DFT results

According to r2SCAN meta-GGA, Na(NH3)BH4 (No. 9) has a calculated density of 0.94 g/cm³, an energy relative to competing phases of 19 meV atom⁻¹ and a cohesive energy per atom of 3.19 eV/atom.
At the HSE06 hybrid DFT level, KCuMn2F6 (No. 155) shows a calculated minimum direct band gap of 3.28 eV.
According to the learned potential PET-MAD, at its own relaxed structure and not DFT's, Nb2O3I3 (No. 5) has a volume V after geometry optimisation with a machine-learned force field of 26.44 Å3/atom, a MLIP formation energy (MLIP-relaxed structures) of -1.711 eV/atom and a formation energy with respect to competing phases, with relaxations and energies from the same ML interatomic potential of 109 meV atom⁻¹.
According to r2SCAN meta-GGA, UPtAs (P63/mmc) has a cell volume per atom of 21.0 Å3/atom.
At the r2SCAN0 level, CsPF6 (No. 194) shows a calculated bandgap energy of 11.35 eV.
According to r2SCAN meta-GGA, Na2MnH2O (No. 36) has a calculated bandgap energy of 2.20 eV.
At the r2SCAN meta-GGA level, defect chalcopyrite HgAl2Se4 shows a cell volume per atom of 26.1 Å3/atom. When HgAl2Se4 (I-4) is measured, the volume is 24.99 Å³/atom (diffraction).
At the the RPA on the volume (on PBEsol's orbitals) level, NaBiGa2O6 (R3) shows a RPA atomic volume of 11.37 Å3/atom.
At the r2SCAN meta-GGA level, CePt2Si (No. 63) shows a magnetization M of 0.00 μB per atom.
At the r2SCAN meta-GGA level, Mn2NbVO6 (No. 146) shows a magnetization M of 0.00 μB per atom.
According to r2SCAN+U, Sr2FeRuO6 (No. 148) has a calculated density of 5.89 g/cm³ and an energy relative to competing phases of -60 meV atom⁻¹.
According to r2SCAN+rVV10, Zr2(CN2)N2 (No. 164) has a magnetization M of 0.00 μB per atom.
At the HSE06 hybrid DFT level, Na3RhH4 (No. 71) shows a calculated minimum direct band gap of 0.28 eV.
At the PBE+U linear response level, NaCuNiF6 (No. 7) (transition: Curie) shows a Weiss constant θ from linear-response Jij of -691 K and a linear-response magnon bandwidth W of 217 meV.
According to r2SCAN meta-GGA, Cs2Te3 (No. 36) has a formation energy per atom of -0.92 eV/atom.
According to r2SCANh, BPS4 (I222) has a cell volume per atom of 23.9 Å3/atom. In experiments on BPS4 (I222), the volume is 22.15 Å³/atom (diffraction).